Simulation summary

ZrSe3 (Cmcm) was studied in rev-vdW-DF2, where its density of states N(E) averaged over approximately EF ± 0.2 eV equals 0.101 states/eV per atom.
IrPt2PdSi4 (Pm, no. 6) was studied in PBEsol, where its theoretical band-gap energy equals 0.00 eV.
CuPd4In (Cmmm) was studied in vdW-DF-cx (remark: doubtful: it includes the strain energy of another functional's geometry), where its formation energy equals -0.27 eV/atom.
K2ZnCdAs2 (P-4m2) was studied in M06-SX, where its theoretical band-gap energy equals 0.80 eV.
Within MS-B86bl, RhNiAl (P3m1, no. 156) (remark: doubtful) is found to have a magnetic moment of 0.21 Bohr magnetons per atom.
TiV3C3 (R3m) was studied in PBEsol, where its volume equals 10.0 Å3/atom.
CmPd3 (Pm-3m) (+3% uniaxial strain along [110], other dimensions held) was studied in HSE06, where its density of states N(E) averaged over approximately EF ± 0.4 eV equals 0.232 states/eV per atom and its largest atomic spin magnetic moment equals 6.809 μ_B.
Ti4NbCo5 (P4/mmm, no. 123) (P = 16 GPa) was studied in MACE-MPA-0 (machine-learned potential), where its volume equals 12.4 Å3/atom.
Sn3Br4I2 (P-3m1, no. 164) ((0001)-plane biaxial strain: -1%) was studied in r²SCAN+rVV10, where its electron band mass equals 0.51 m_e.
NiAgPd2In2 (P3m1, no. 156) ((11-20)-plane biaxial strain: +2%) was studied in optB86b-vdW, where its density of states N(E) averaged over approximately EF ± 0.2 eV equals 0.457 states/eV per atom.
Within PBEsol, Sn7Se5Te2 (R-3m, no. 166) is found to have a theoretical band-gap energy of 0.00 eV.
Within r2SCAN, Ti2CrIr2CuGa2 (P-4m2, no. 115) (P-4m2 ordered phase, 67% dissimilar pairs) is found to have an a of 4.328 Å, a lattice parameter c of 5.911 Å, a mass per unit volume of 11.02 g/cm^3 and a mean nearest-neighbour distance of 2.609 Å.
Mn5C3 (I4/mcm, no. 140) was studied in r2SCAN (remark: doubtful: a missing or small moment may come from starting with too little spin, or none), where its volume equals 8.1 Å3/atom.
Within r2SCAN, Ti3Ru2Ir (I4/mmm) (+2.4% biaxial strain in the (001) plane, other dimensions held) is found to have a density of states N(E) averaged over approximately EF ± 0.4 eV of 0.928 states/eV per atom, a strain energy of 24.73 meV/atom and an average in-plane normal stress (+ tensile, − compressive) of 11.30 GPa.
Within r2SCAN, Bi2GeO5 (Cmc21, no. 36) ((100)-plane biaxial strain: -2%) is found to have an a of 15.96 Å, a unit-cell edge length b of 5.411 Å, a lattice parameter c of 5.292 Å, a mass per unit volume of 8.291 g/cm^3, a mean nearest-neighbour distance of 1.965 Å and a shortest O nearest-neighbour distance of 1.734 Å. In the lab, Bi2GeO5 (Cmc21) shows a = 15.667, b = 5.493, c = 5.376 Å (diffraction, on the paper's own axes).
Within M06-SX, C7H7ClO4 (P-1) (at 2 GPa) is found to have a theoretical direct gap Eg,dir of 4.079 eV.
Within MACE-MPA-0 (machine-learned potential), VRuPdSi3 (Pmm2, no. 25) (remark: without LO-TO splitting) is found to have a highest Γ-point phonon frequency of 304 cm^-1.
Within PBEsol, BaBi2HfO6 (R3) is found to have a formation energy of -2.28 eV/atom.
HfTiAu8Zn6 (Cmmm, no. 65) was studied in r2SCAN, where its volume equals 16.3 Å3/atom.
Within optB86b-vdW, GeCO4 (I-4, no. 82) is found to have a lowest optical phonon frequency at Γ (imaginary shown as negative) of 203.6 cm^-1.
Within OFR2, rock salt GaTe is found to have a density of states N(E) averaged over approximately EF ± 0.2 eV of 0.391 states/eV per atom and a mean magnitude of the group velocity on the Fermi surface of 11.49 10⁵ m/s.
Within PBEsol+D3, CdClI (Cm, no. 8) (Cm ordered phase, 50% dissimilar pairs) is found to have a volume of 27.5 Å3/atom.
Within WC, K2O (P42/mnm) (remark: doubtful) is found to have a hole effective mass (harmonic mean over directions) of 3.808 m_e.
XeF4 (I4/m, no. 87) (+3% shear deformation between [001] and [110]) was studied in rVV10, where its strain energy equals 0.230 meV/atom and its stress in shear equals 0.156 GPa.
Within AM05, LaCdPb (P63mc, no. 186) is found to have a volume of 28.2 Å3/atom.
β-O (R-3m) was studied in r²SCAN+D3(BJ) (remark: doubtful), where its volume equals 16.3 Å3/atom.
Fe5Co2Pt2Ni (P4mm, no. 99) ((100)-plane biaxial strain: +2.4%) was studied in PBEsol, where its magnetic moment equals 1.85 Bohr magnetons per atom.
Ta6CuP2 (P-62m, no. 189) was studied in HSE06, where its formation energy equals -0.42 eV/atom.
SnO (Pmn21, no. 31) was studied in rev-vdW-DF2, where its a equals 3.365 Å, its unit-cell edge length b equals 5.861 Å, its lattice parameter c equals 3.863 Å, its mass per unit volume equals 5.872 g/cm^3 and its mean nearest-neighbour distance equals 2.149 Å. Measurements on SnO (tP4, P4/nmm) find a density of 6.45 g/cm³.
Within r2SCAN, TiFeGa (I4mm, no. 107) (with the lattice vectors of VFeGa) is found to have a Debye temperature from elastic constants of 473.7 K.
Within r2SCAN, Rb2AgAuH6 (I4/mmm, no. 139) is found to have a bulk modulus of 16 GPa.
Within PET-OMat-S (machine-learned potential), Cr2ZnGa (I4/mmm) is found to have a formation energy of 0.12 eV/atom.